1. triclinic SbPbF7 [No. 2], 1 GPa: r2SCAN+rVV10 lattice constant a 4.651 Å, lattice constant b 7.311 Å, lattice constant c 7.489 Å, density 6.462 g/cm³, mean distance to the nearest neighbour 1.979 Å, shortest distance from Sb to its first shell of neighbours 1.882 Å
2. SnPbCd2Br4I4 [P-1], +1.5% biaxial strain in the (100) plane: r2SCAN+rVV10 longest distance from Sn to its first shell of neighbours 3.188 Å, strain normal to the (100) plane -0.773 %
3. Mn4OsGe [Cmmm]: GGA-PBEsol (remark: doubtful) magnetic moment 0.21 μB/atom
4. ZrMnPt2 [Pmmm], +0.5% biaxial strain in the (001) plane: GGA-PBEsol (remark: not the ground state) computed band gap 0.00 eV
5. cubic CuSnSb [No. 216]: HSE volume 23.2 Å³/atom
6. trigonal Hf4SnS3Se7 [No. 156], +1.6% strain applied along the [1-100] axis: HSE06+D3 volume 25.2 Å³/atom
7. Zr2TiS6 [P-31c]: MACE-MPA-0 (machine-learned potential) (remark: doubtful: it includes the strain energy of another functional's geometry) energy relative to the P-31m order with 67% unlike pairs 0.601 meV/atom
8. orthorhombic H5PCl2 [No. 44]: r2SCAN+D3(BJ) electron effective mass 0.50 m_e
9. monoclinic potassium tetratitanate [No. 12], -1.2% strain applied along the [010] axis: GGA-PBEsol volume 13.1 Å³/atom
10. cubic TiAu [No. 221], lattice parameters set to WAu values: GGA-PBEsol mean Fermi velocity 2.786 10⁵ m/s, spin polarisation near the Fermi level 26.68 %, largest spin moment on one atom 0.576 μB [measured: unstrained TiAu (orthorhombic Pmma): ordered moment 0.15 μB (for Ti, neutron diffraction)]
11. tetragonal AgCuInGaSe4 [No. 82]: HSE computed smallest direct gap 1.069 eV
12. 1T-niobium disulphide: LDA volume 17.9 Å³/atom
13. rhombohedral SiCl3 [No. 148]: r2SCAN+D3(BJ) onset of strong absorption (10 per μm) 5.721 eV, reflectance at 589 nm 7.595 %, refractive index at 589 nm 1.761, extinction coefficient at 589 nm 0.000, refractive index at 193 nm 1.866, extinction coefficient at 193 nm 0.441
14. Sc3InGaN5 [Imm2]: HSE lattice constant a 3.160 Å, lattice constant b 4.519 Å, lattice constant c 15.76 Å, density 5.747 g/cm³, mean distance to the nearest neighbour 2.202 Å, shortest distance from Ga to its first shell of neighbours 2.140 Å
15. zinc-blende SiGe [F-43m], +2% uniaxial strain along [001], other dimensions held: OFR2 electron effective mass 0.28 m_e
16. orthorhombic BrI [No. 63], (001) in-plane biaxial strain of -3%, no out-of-plane cell relaxation: LDA (remark: doubtful) hole mass (harmonic mean over directions) 1.544 m_e